According to GGA-PBE, Ag3Au in P4/mmm (remark: doubtful) has a mean Fermi velocity of 11.73 10⁵ m/s.
According to PET-OMat-S (machine-learned potential), ordered MnIrSn0.5Si0.5 in Pmn21, no. 31 ((001) biaxial strain, ε = -2%) has a volume of 15.2 Å³ per atom.
According to GGA-PBE, hcp elemental iron in P63/mmc, no. 194 has a lowest optical phonon at the zone centre (negative if imaginary) of 238.9 cm⁻¹.
At the r²SCAN level, AlGeNbO8Si in I-4m2, no. 119 shows a calculated smallest direct gap of 4.171 eV.
According to GGA-PBE, CoCu3Pt3 in Imm2, no. 44 has a density of states within about 0.2 eV of the Fermi level of 1.134 states/eV per atom, a spin polarisation near the Fermi level of -40.77 % and a largest spin moment on one atom of 1.791 μB.
At the HSE06@PBE level, SnGeSi2O8 in Imm2 shows a calculated smallest direct gap of 4.641 eV.
At the GGA-PBEsol level, silver indium ditelluride in R-3m, no. 166 shows a density of 7.621 g/cm³, a mean distance to the nearest neighbour of 2.938 Å, a lattice constant a of 4.206 Å, a lattice constant c of 20.39 Å and a mean distance from the Ag site to its 6 nearest neighbours of 2.912 Å. In experiments on AgInTe2 (chalcopyrite, I-42d), the density is 6.12 g/cm³ (X-ray).
At the GGA-PBE level, Co2NiPt in P3m1, no. 156 (remark: doubtful: it includes the strain energy of another functional's geometry) shows an energy of formation of 0.03 eV per atom.
At the rSCAN level, a sheet of SSeW (under an in-plane biaxial strain of +3%) (remark: doubtful) shows an electron affinity of 4.06 eV.
According to MACE-MPA-0 (machine-learned potential), CaO6SnTi2 in P4/mmm, no. 123 has a lowest optical phonon at the zone centre (negative if imaginary) of -177.7 cm⁻¹.
According to PET-OMAD-S (machine-learned potential), α-alane (aluminum trihydride) ((10-10) biaxial strain, ε = -2.25%) has a volume of 7.7 Å³ per atom. In the lab, unstrained AlH3 (Pnnm) shows a volume of 9.52 Å³/atom (293 K, diffraction).
According to GGA-PBE, α-beryllium monoxide ((0001) biaxial strain, ε = +3.6%) has a calculated smallest direct gap of 6.706 eV. As measured, unstrained BeO (P63mc) has a band gap of 10.6 eV.